1. FeSe (iron monoselenide) (space group #129), 2D form, 1L nanosheet: rev-vdW-DF2 (remark: doubtful) work function 4.56 eV; vs experiment: FeSe (P4/nmm): work function 5.05 eV (on the (001) face, by laser photoemission, on a cleaved crystal)
2. Si5C3 (space group #8), (0 1 0) surface plane, 4.8 Å thick film: PBEsol mean distance to the nearest neighbour 1.802 Å, distance between the film's outermost nuclei 4.503 Å, shortest distance between two atoms 1.376 Å
3. SnGe2Si3N8 (space group #6): PBE theoretical widest gap near the Fermi level 2.331 eV, theoretical gap between filled and empty levels 2.331 eV
4. L12 Pd3Fe (space group Pm-3m), (111) surface, 8.8 Å film: PBE net magnetic moment 1.05 μB/atom
5. γ-titanium monoaluminide (space group #123), (1 1 0) surface plane, 14.0 Å thick film: PBEsol (remark: doubtful: it includes the strain energy of another functional's geometry) surface energy 1.82 J/m2
6. YSc4N5 (space group #71), (0 1 0) surface plane, 9.2 Å thick film: revTPSS ionization energy 3.34 eV
7. CuAu-ordered InGaSb2: PBEsol energy of mixing from InSb and GaSb in the F-43m structure 15.06 meV/atom
8. β-lithium aluminide: PBEsol (remark: doubtful: it includes the strain energy of another functional's geometry) formation energy -0.17 eV/atom; vs experiment: formation enthalpy -13 kcal/mol (298 K)
9. GaAl5PAs5 (space group #6): PBE mean distance from As to its 4 nearest neighbours 2.477 Å
10. TaMoS4 (space group #59), 2D form, 1L nanosheet: r2SCAN+rVV10 work function 6.11 eV
11. HfTiN (space group Cmmm), neutral Ti-on-Hf antisite, 24-atom cell: PBE mean outward shift of the defect site's first shell of neighbours -0.051 Å, largest shift of a host atom 0.067 Å
12. InBAsP (space group Pmn21): PET-MAD-S 1.6 (machine-learned potential) volume 18.8 Å³/atom
13. Cd2NF (space group #166), (11-20) surface plane, 3.5 Å thick film: PBEsol surface energy 0.88 J/m2
14. HfSn3S8 (space group #8), Bi substitutional on Sn (site 3 of 3), 1-in-6 replacement: PBE (remark: doubtful: the moment doesn't fit the electron count, so bands are partly filled on this k-mesh) net spin moment of the cell 0.671 μB, largest spin moment on one atom 0.100 μB
15. CdMg2ZnO4 (space group #38), Al substitutional on Zn, 1-in-4 replacement: LDA (remark: doubtful: it includes the strain energy of another functional's geometry) substitution energy -3.17 eV
16. AlNbN2Br2 (space group #6), 2D form, 1L nanosheet: rSCAN theoretical band gap 1.41 eV
17. Al3GaSbAs3 (space group R3m): MACE-MPA-0+D3(BJ) (machine-learned potential) shear modulus (Hill average) 31.24 GPa, Young's modulus (Hill average) 82.33 GPa, highest zone-centre vibration of the computed cell 336.8 cm⁻¹, energy of mixing from Al4SbAs3 and Ga4SbAs3 in the P-43m structure -2.693 meV/atom, Poisson's ratio (Hill average) 0.318, Vickers hardness (empirical estimate) 4.717 GPa
18. W2MoReS8 (space group Pmm2), neutral W vacancy (site 2 of 2), 24-atom cell, from the pure elements: PBE+D3(BJ) (remark: doubtful: the cells may differ in a second way, such as a distortion that only some of them made, so their differences needn't come from the stated change) formation energy 5.96 eV
19. Ba3Hf2SnO9 (space group #164), neutral Hf antisite on the Ba site (site 1 of 2), 30-site supercell: PBE theoretical widest gap near the Fermi level 2.182 eV, theoretical gap between filled and empty levels 2.182 eV
20. Ge2AsP (space group #8): PBE+D3(BJ) volume 21.3 Å³/atom
21. WIr3O8 (space group Cmmm), neutral O vacancy (site 1 of 3), 24-atom cell, from the pure elements: PBE formation energy 3.29 eV
22. TaAl (space group Cmmm), (010) surface, 14.8 Å film: PBE surface energy 2.00 J/m2
23. tetragonal germanium(IV) oxide, (1 0 0) surface plane, 11.1 Å thick film: PBEsol electron affinity 6.26 eV
24. BePdF6 (space group #148), (11-20) surface plane, 7.2 Å thick film: LDA work function 9.42 eV